Calculated properties

formula & symmetry & case & expt. & functional & remark & result \\
\hline
surface-fluorinated α-Al2O3(0001), 10.2 F nm⁻² & - & reaction Al(TMEDA)* + 3 F* → Al vacancy + AlF3(TMEDA)(g) (TMEDA = tetramethylethylenediamine) at a top Al atom (originally bonded to 3 F and 3 O), rebuilt surface, 1.37 nm² simulation cell & - & RPBE//r2SCAN+rVV10 & not checked against measurements; the starting site has a lower form; the surface has many rebuilt forms, and lower ones may exist & energy change on desorption of the etch product 1.66 eV \\
wurtzite AlN with Yb on 8.33% of the cation sites & - & stress-free, one quasi-random Al44Yb4N48 cell & - & r2SCAN+rVV10 & - & average Born dynamical charge of Al transverse to the c axis 2.55 e; mean Z*33 of Al (3 ∥ c) 2.70 e; average Born dynamical charge of Yb transverse to the c axis 2.91 e; mean Z*33 of Yb (3 ∥ c) 3.17 e; average Born dynamical charge of N transverse to the c axis -2.58 e; mean Z*33 of N (3 ∥ c) -2.74 e \\
SiHN(CH3)2* → N(CH3)2* + SiH* on the Si-terminated TiSi(210) surface (b < c < a) & - & - & - & RPBE//rev-vdW-DF2 & - & activation energy from the adsorbed reactant 0.92 eV \\
diamond cubic Si & - & arsenic–zinc defect pair (As_{Si}–Zn_{Si}), charge 0, spin 1/2, about Cs symmetry, nucleus: Si with 4 Si at 2.35 to 2.36 Å, 3.81 Å from the atom with the most spin, mean of 2 alike, the higher in isotropic coupling's size of 2 such & - & r2SCAN on HSE06 geometries & the isotropic part lacks core polarization & ²⁹Si isotropic hyperfine coupling constant -7.93 MHz; axial spin-dipolar term b of the ²⁹Si A-tensor (A∥ = a_iso + 2b) -2.67 MHz \\
delta-Ni2Si & - & - & volume 10.87 Å³/atom (diffraction) & rev-vdW-DF2 & - & mean atomic volume 10.9 A^3/atom \\
the gas-phase dissociative electron attachment e⁻ + CHClI2 → CHI2⁻ + Cl & - & - & - & ωB97M-V//ωB97X-D3(BJ) & not checked against measurements & thermodynamic threshold energy at 0 K 1.25 eV \\
the reaction Rh(hfac)(CO)* → Rh(hfac)* + CO* on Rh(211) & - & hfac: hexafluoroacetylacetonate & - & RPBE//rev-vdW-DF2 & this method puts whole depositions too far uphill & reaction energy with each species adsorbed separately -0.15 eV \\
dicobalt hexacarbonyl tert-butylacetylene adsorbed on amorphous SiO2 with 4.1 Si-CH3 per nm² & - & molecular adsorbate, areal density 0.69 nm⁻² & - & rev-vdW-DF2//r2SCAN+rVV10 & not checked against measurements; one small patch, and a learned potential made the glass & ΔE_ads (negative means binding) -0.64 eV \\
clean NiSi(010) surface (indexed in Pnma with b as the shortest axis) & - & C atom (in C2H5; bonded to 2 H and C, and to Si of the surface) of reacted AlEt3 (split into C4H10Al (on Ni) and C2H5 (on Si)), adsorbate coverage of 0.89 per nm² & - & PBEsol ΔSCF on r2SCAN+rVV10 geometries & not checked against measurements; the thin slab distorts; the surface is metastable, as it has a lower form; other products may be lower & core-level C 1s binding-energy shift (relative to C bonded to 2 H, C and Al in gaseous AlEt3, after adding the adsorbate-free surface's work function) -0.84 eV \\
pristine W(110) & - & reaction Hf(OtBu)4 → Hf(OtBu)3* + OtBu* (Hf(OtBu)4 = tetrakis(tert-butoxo)hafnium) at a full inhibitor layer of acetylacetone (enol) (bound by Hacac → C5H7O2* + ½ H2; 2.7 per nm²), 1.48 nm² slab cell, gas phase at 10 Pa & - & transition-state theory on rev-vdW-DF2//r2SCAN+rVV10 & not checked against measurements; from a constrained structure, not a true saddle; the inhibitors move aside, over an unknown barrier; with estimated vibrations & log10 of the rate constant from the adsorbed state in s⁻¹ at 250 °C -36.5 \\
free-standing single layer of GaS with one Ga atom missing & - & - & - & r2SCAN+rVV10 & - & lowest-energy charge state for a mid-gap Fermi level -1 e \\
zincblende SiGe & #216 & silicon self-interstitial (Si_{i}), ordered alloy, total magnetic moment 0 μB for q = +2 and 1 μB for q = +1 & - & HISS & it has rearranged away from the named sites; one charge is never the lowest (negative U); one vibration describes it poorly; such barriers missed their lab check, and real ones can be far lower & classical barrier for hole capture at charge state +1 (configuration-coordinate diagram) 0.00 eV \\
am-InGaZnO4 & - & In atom (bonded to 4 O; 3.09 Å from the defect) at interstitial H (charge +1; as a hydroxyl; nearest metals Ga at 2.5 Å, In at 2.7 Å, In at 2.8 Å, Ga at 3.1 Å and In at 3.1 Å) & - & HSE06 on r2SCAN geometries & such values missed their lab check, which had only other elements; a learned potential made the glass & C_Q(¹¹⁵In) -159 MHz \\
one N atom filling a single Ir vacancy 0.8 Å beneath the Si-terminated (011) facet of IrSi & - & lattice parameters b < a < c, N moves off the lattice site on relaxation & - & BEEF-vdW on rescaled rev-vdW-DF2 geometries & the same calculation in rev-vdW-DF2 missed its lab check on pure metals; run without spin, though it may be magnetic; reference state: a whole plane shifted sideways, so it may depend on the slab's size & segregation energy relative to the equivalent site 3.5 Å below the surface (negative if this site is favored) -0.21 eV \\
CH3NH2 adsorbed on the Co (0001) facet & - & - & - & rev-vdW-DF2 & - & minimum adsorbate–surface N–Co distance 2.09 Å; d_C–H of the adsorbed species 1.10 Å; d_C–N of the adsorbed species 1.48 Å; d_N–H of the adsorbed species 1.03 Å \\
ligand-exchange equilibrium [Ge(OH)4] + H4SiO4 ⇌ [Ge(H3SiO4)(OH)3] + H2O in water & - & ligand, in any protonation state: silicate & - & ωB97M-V/SMD//B3LYP-D4 with no outer waters & not checked against measurements, and ωB97M-V/SMD's mean absolute error on binding constants is 8.1 log units & logarithmic equilibrium constant log K at 25 °C -0.6; standard Gibbs free energy change for the reaction at 25 °C 3.6 kJ/mol \\